First-principles data

| Formula | Space group | System | Theory | Remark | Result | experiment |
|---|---|---|---|---|---|---|
| rutile tin(IV) oxide | - | (100) plane strained biaxially by +1% | LC-ωPBE | - | computed band gap 8.3 eV | unstrained SnO2 (rutile, P42/mnm): band gap 3.7 eV (0 K) |
| Heusler TiNi2Ga | Fm-3m | - | PET-OMAD-S (machine-learned potential) | - | cell volume per atom 12 A^3/atom | volume 12.71 Å³/atom (diffraction) |
| NbCoSi2 | P4/nmm | - | PBEsol | without LO-TO splitting | highest phonon wavenumber at q = 0 (without LO–TO splitting) 427 cm^-1 | - |
| Y6Al2O | Fm-3m | - | SevenNet-l3i5 (machine-learned potential) | - | GH 19.57 GPa; Young's modulus E in the Hill approximation 52.66 GPa; stiffness matrix element C11 71.77 GPa; stiffness matrix element C12 49.17 GPa; stiffness matrix element C44 28.28 GPa; Hill-averaged Poisson ratio 0.345 | - |
| In2Al2PAs3 | Pmm2 | - | MACE-MPA-0 (machine-learned potential) | - | cell volume per atom 26 A^3/atom | - |
| LiCu3 | Pm-3m | under +1.2% shear between [110] and [001] | vdW-DF2 | doubtful | mean Fermi velocity ⟨vF⟩ 7.896 10⁵ m/s | - |
| La4Pd2Zn2BC | I4/mmm | ε = +2.4% along [100], all other strain components zero | r2SCAN | - | wavenumber of the lowest-lying optical phonon at the Brillouin zone centre (negative if imaginary) 15.28 cm^-1 | - |
| NiRu | P4/mmm | in the unit cell of NiPt | TPSS | - | D(E) averaged from about 0.2 eV below to about 0.2 eV above EF 1.458 states/eV per atom; mean Fermi velocity ⟨vF⟩ 3.635 10⁵ m/s; max. atomic spin moment ms 0.001 μ_B | - |
| ordered Zr0.5Ti0.5Si2 | Amm2 | - | PBEsol+DMFT | - | largest long-lived d-shell local moment in the paramagnetic state 0.082 μ_B; max. instantaneous d moment 1.626 μ_B; mass enhancement factor 1.062 | - |
| Z-phase TaCrN | - | - | r2SCAN | - | cell volume per atom 11 A^3/atom | - |
| hexagonal La2O3 | P-3m1 | -0.75% uniaxial strain along [1-100] | r2SCAN+SOC | - | energy relative to the unstrained structure 0.264 meV/atom; stress along the uniaxial loading direction (positive for tension) -0.681 GPa | - |
| CsRbAuSb | P21/m | - | PBEsol | doubtful | average electron effective mass 0.49 m_0 | - |
| InGa3NAs3 | Pm | (010) plane strained biaxially by +1% | HSEsol | - | computed band gap 0.0 eV | - |
| PdHgF6 | R-3 | - | TASK | doubtful | hole effective mass mh* harmonically averaged over directions 3.132 m_0 | - |
| CsKPdGe2 | P-6m2 | - | LDA | - | cell volume per atom 39 A^3/atom | - |
| NaBiHf2O6 | R3 | - | WC | doubtful: it includes the strain energy of another functional's geometry | enthalpy of formation -2.8 eV/atom | - |
| RbReCl6 | R-3 | (10-10) plane strained biaxially by -0.5% | PBEsol | - | D(E) averaged from about 0.2 eV below to about 0.2 eV above EF 0.564 states/eV per atom; spin polarization near the Fermi level 99.97 %; max. atomic spin moment ms 1.252 μ_B; energy relative to the unstrained structure 0.078 meV/atom; half-trace of the in-plane stress tensor (compression negative) -0.112 GPa | - |
| Ba2AsI | R-3m | - | PBEsol | - | average electron effective mass 0.41 m_0 | - |
| RbCdIrBr4Cl2 | C2 | (100) plane strained biaxially by +3.6% | HSE06 | - | computed smallest valence-to-conduction band gap at the same k-point 3.330 eV | - |
| HgZn3S2Se2 | Pm | +2% uniaxial strain along [100] | GLLB-SC | - | computed band gap 1.6 eV | - |
| CdZn3Se3Te | P3m1 | +0.75% [11-20] uniaxial strain | HSE06 | - | computed band gap 0.7 eV | - |
| NaO2Cl | C2/c | ε = +1% along [001], all other strain components zero | HSE06 | - | computed band gap 4.3 eV | - |
| TiAgSn | F-43m | in the unit cell of ScAgSn | PBEsol | - | D(E) averaged from about 0.2 eV below to about 0.2 eV above EF 1.437 states/eV per atom; mean Fermi velocity ⟨vF⟩ 1.516 10⁵ m/s; spin polarization near the Fermi level 70.48 %; max. atomic spin moment ms 0.653 μ_B; orientationally averaged unscreened plasma frequency 2.547 eV; orientationally averaged ρλ figure of merit 16.14 10⁻¹⁶ Ω m² | - |
| full-Heusler MnFe2Si | - | (110) plane strained biaxially by +0.8% | PBEsol | without LO-TO splitting | highest phonon wavenumber at q = 0 (without LO–TO splitting) 355 cm^-1 | - |
| CaAs2S4 | R-3m | - | PBEsol+D3 | - | hole effective mass mh* harmonically averaged over directions 0.416 m_0 | - |
| Rb2TeBr3Cl3 | Cm | - | HSE06 | doubtful: it includes the strain energy of another functional's geometry | enthalpy of mixing ΔH_mix from the I4/m end members Rb2TeBr6 and Rb2TeCl6 3.594 meV/atom | - |
| Na2LiRhH6 | P-3m1 | - | PET-MAD-S 1.6 (machine-learned potential) | - | B0 22 GPa | - |
| In3GaSe2S2 | Cm | at 1.5 gigapascals | B1WC | - | computed band gap 1.9 eV | - |
| HgS | P42/mnm | - | r2SCAN | - | unit-cell edge length a 7.199 Å; cell parameter along the c axis 4.221 Å; calculated density 7.064 g/cm³; average nearest-neighbor distance 2.515 Å; average distance d_avg from S to the 4 nearest atoms 2.574 Å | HgS (cinnabar, P3121): density 8.09 g/cm³ |
| HfTiZn | P4/nmm | - | r2SCAN | - | D(E) averaged from about 0.2 eV below to about 0.2 eV above EF 0.810 states/eV per atom | - |
| L10 VPt | - | - | RPA@r2SCAN | - | enthalpy of formation -0.6 eV/atom | - |
| ordered MnIn0.5Ga0.5 | P4/mmm | - | SCAN+rVV10 | doubtful | cell volume per atom 16 A^3/atom | - |